Crystal, Space group, System, Theory, Remark, Result, measured
Sn8AuPd, C222, -0.8% biaxial strain in the (010) plane, GGA-PBEsol, -, lattice parameter a 6.403 Å; length of lattice vector b 11.59 Å; lattice parameter c 6.436 Å; theoretical density 8.714 g cm⁻³; average nearest-neighbor distance 2.786 Å; shortest Sn–neighbor distance in the first coordination shell 2.775 Å, -
westerveldite (FeAs), -, -, rSCAN, doubtful, N(E) within ~0.2 eV of EF 0.092 states/eV per atom, -
Cu2InGaS4, I-4, -, PBEsol+D3(BJ)+SOC, doubtful: the gap is so narrow that the bands may be inverted, hole eff. mass (directional harmonic avg.) 0.184 m0, -
CO2, C2/c, -, PET-OMAD-S+D3(BJ) (machine-learned potential), -, volume 7.6 Å3/atom, "CO2 (Pa-3): volume = 14.82 Å³/atom (150 K, diffraction)"
PbSnMoO6, P312, -, HSE06@PBE, -, calculated band gap 2.02 eV, -
ZnSnGe2O4, Cm, -, HSE06@PBE, -, calculated band gap 1.88 eV, -
Pb3SnGe4, P-43m, -, r²SCAN, -, enthalpy of formation 0.19 eV atom⁻¹, -
Al4Ba, I4/mmm, -1.5% uniaxial strain along [001], BLYP, -, volume 25.4 Å3/atom, -
Al3FeLu2, R-3m, -, PET-OMat-S (machine-learned potential), -, enthalpy of formation -0.40 eV atom⁻¹, -
GeSe2, Ibam, -, MACE-MPA-0+D3(BJ) (machine-learned potential), -, volume 29.0 Å3/atom, -
AlYLu2O6, I4/m, on the lattice of Lu2ScAlO6, TPSS, -, calculated direct band gap 3.376 eV, -
NiHfO3, R3c, -, SevenNet-l3i5 (machine-learned potential), -, lowest optical phonon frequency at Γ (imaginary shown as negative) 127.3 cm-1, -
Zn4CdO5, Cm, -, MACE-MPA-0 (machine-learned potential), -, isotropic shear modulus μ (Hill approximation) 34.51 GPa; E_VRH 94.26 GPa, -
LiCNS, P6_3mc, -, PBEsol0, -, calculated band gap 6.34 eV, -
NiCo3Si8, Cmmm, "+2% uniaxial strain along [010], other dimensions held", r²SCAN, -, N(E) within ~0.4 eV of EF 0.248 states/eV per atom; strain energy 3.915 meV/atom; uniaxial stress (tension positive) 4.934 GPa, -
InS, -, isolated sheet, GGA-PBEsol, -, average in-plane Young's modulus of the sheet 56.97 N/m, -
SnTi2O6, C2, +1% biaxial strain in the (001) plane, r²SCAN, doubtful, hole eff. mass (directional harmonic avg.) 4.640 m0, -
Nb4ZrN5, Immm, -, PET-MAD-S 1.6 (machine-learned potential), -, volume 11.1 Å3/atom, -
PbMgO2, P4/nmm, -, rev-vdW-DF2, -, me* 0.40 m0, -
TaWO4, P-6m2, -1.5% biaxial strain in the (0001) plane, r²SCAN+SOC, -, N(E) within ~0.2 eV of EF 0.474 states/eV per atom, -
VWSSe3, -, isolated sheet, GGA-PBE, -, N(E) within ~0.2 eV of EF 0.629 states/eV per atom, -
AlGaIn2N4, Cm, "+2.25% uniaxial strain along [100], other dimensions held", HSE06@PBE, -, calculated direct band gap 1.590 eV, -
YSc2Al3N6, C2/m, -1% biaxial strain in the (001) plane, GGA-PBEsol, -, longest Y bond length in the first coordination shell 2.273 Å; out-of-plane strain ε⊥ for the (001) orientation 0.415 %, -
PbCdSe2, P3m1, -, GGA-PBE, -, hole eff. mass (directional harmonic avg.) 0.657 m0, -
VS2, P-3m1, on the lattice of HfS2, LDA, without LO-TO splitting, highest Γ-point phonon frequency 286 cm-1, -
AlInCu2S4, I-4, +1% biaxial strain in the (001) plane, PET-OMat-S (machine-learned potential), -, strain energy 0.957 meV/atom; ⟨σ∥⟩ (tension positive) 0.760 GPa, -
Cd8S3Se5, P2/m, -, LDA, -, volume 20.9 Å3/atom, -
Ir2CoRuSi8, P2/m, -, GGA-PBE, -, enthalpy of formation -0.42 eV atom⁻¹, -
LiNbO3-type SnZnO3, R3c, -, GGA-PBE, -, volume 11.9 Å3/atom, -
Cu2Sr2SiGe, Pmm2, -, r²SCAN, doubtful: it includes the strain energy of another functional's geometry, enthalpy of formation -0.42 eV atom⁻¹, -
ScCu3Se3, R-3, -, GGA-PBEsol, -, me* 0.88 m0, -
alpha-quartz SiO2, P3_221, -3% biaxial strain in the (0001) plane, revTPSS, -, calculated band gap 6.08 eV, "unstrained SiO2 (α-quartz, P3121): band gap = 8.9 eV"